- Mn2InN (space group P63/mmc): r²SCAN (remark: not the ground state) electronic density of states near the Fermi level (within about 0.2 eV) 0.620 states/eV per atom, spin polarization P close to the Fermi level -6.49 %, maximum spin magnetic moment on a single atom 2.421 μB
- Zn2CuLaSi (space group #44), in the unit cell of LaAuZn2Si: GGA-PBEsol electronic density of states near the Fermi level (within about 0.2 eV) 0.388 states/eV per atom
- BiFeLaBaO6 (space group #8): GGA-PBEsol electronic density of states near the Fermi level (within about 0.2 eV) 0.196 states/eV per atom, spin polarization P close to the Fermi level 40.38 %, maximum spin magnetic moment on a single atom 3.395 μB
- Ga2MgCoSr (space group #123): r²SCAN electronic density of states near the Fermi level (within about 0.2 eV) 0.726 states/eV per atom
- TaAsSe (space group P4/nmm): WC electronic density of states near the Fermi level (within about 0.2 eV) 0.718 states/eV per atom
- BaCrS2 (space group P4/nmm), +1.5% biaxial strain in the (001) plane: GGA-PBEsol electronic density of states near the Fermi level (within about 0.2 eV) 0.144 states/eV per atom, spin polarization P close to the Fermi level 69.92 %, maximum spin magnetic moment on a single atom 3.377 μB, magnetocrystalline anisotropy per atom (positive favours an easy axis over an easy plane) 0.055 meV/atom, magnetocrystalline anisotropy constant K (K > 0 for an easy axis) 0.373 MJ/m³, orbital magnetic moment of the most magnetic element -0.022 μB
- SnP (space group #166): r2SCAN+D3(BJ) electronic density of states near the Fermi level (within about 0.2 eV) 0.038 states/eV per atom, G_VRH 23.59 GPa, aggregate Young's modulus Y (VRH) 58.38 GPa, c11 110.3 GPa, c12 30.42 GPa, c13 13.79 GPa
- In5PSb4 (space group Cmmm), at 3 GPa: r²SCAN electronic density of states near the Fermi level (within about 0.2 eV) 0.433 states/eV per atom
- Nb3In (space group P4/mmm): HISS electronic density of states near the Fermi level (within about 0.2 eV) 0.418 states/eV per atom, G_VRH 70.57 GPa, aggregate Young's modulus Y (VRH) 185.0 GPa, c11 266.9 GPa, c12 131.5 GPa, c13 115.1 GPa
- Bi2Cd2Sr (space group #164): LDA electronic density of states near the Fermi level (within about 0.2 eV) 0.059 states/eV per atom, G_VRH 13.15 GPa, aggregate Young's modulus Y (VRH) 35.89 GPa, c11 75.06 GPa, c12 34.51 GPa, c13 28.91 GPa
- CdZn7Ba2 (space group #115): r²SCAN electronic density of states near the Fermi level (within about 0.2 eV) 0.672 states/eV per atom
- rutile VO2, +3% [001]/[100] shear strain: LDA+SOC electronic density of states near the Fermi level (within about 0.2 eV) 0.668 states/eV per atom, maximum spin magnetic moment on a single atom 0.890 μB, largest orbital moment magnitude on any atom 0.019 μB
- CuNi3O (space group #221): WC electronic density of states near the Fermi level (within about 0.2 eV) 0.900 states/eV per atom, G_VRH 61.50 GPa, aggregate Young's modulus Y (VRH) 168.2 GPa, c11 356.5 GPa, c12 140.1 GPa, c44 41.35 GPa
- PtNi (space group #38): TASK electronic density of states near the Fermi level (within about 0.2 eV) 1.366 states/eV per atom, spin polarization P close to the Fermi level -80.34 %, maximum spin magnetic moment on a single atom 0.974 μB; vs measured: Ni0.5Pt0.5 (alloy, Fm-3m): ordered moment = 0.28 μB (for Ni, magnetic diffuse neutron scattering)
- Cr3HfC2N2 (space group #12): rMS-RPBEl electronic density of states near the Fermi level (within about 0.2 eV) 0.383 states/eV per atom
- Bi3AuPd4Ba2 (space group #115): optPBE-vdW electronic density of states near the Fermi level (within about 0.2 eV) 0.514 states/eV per atom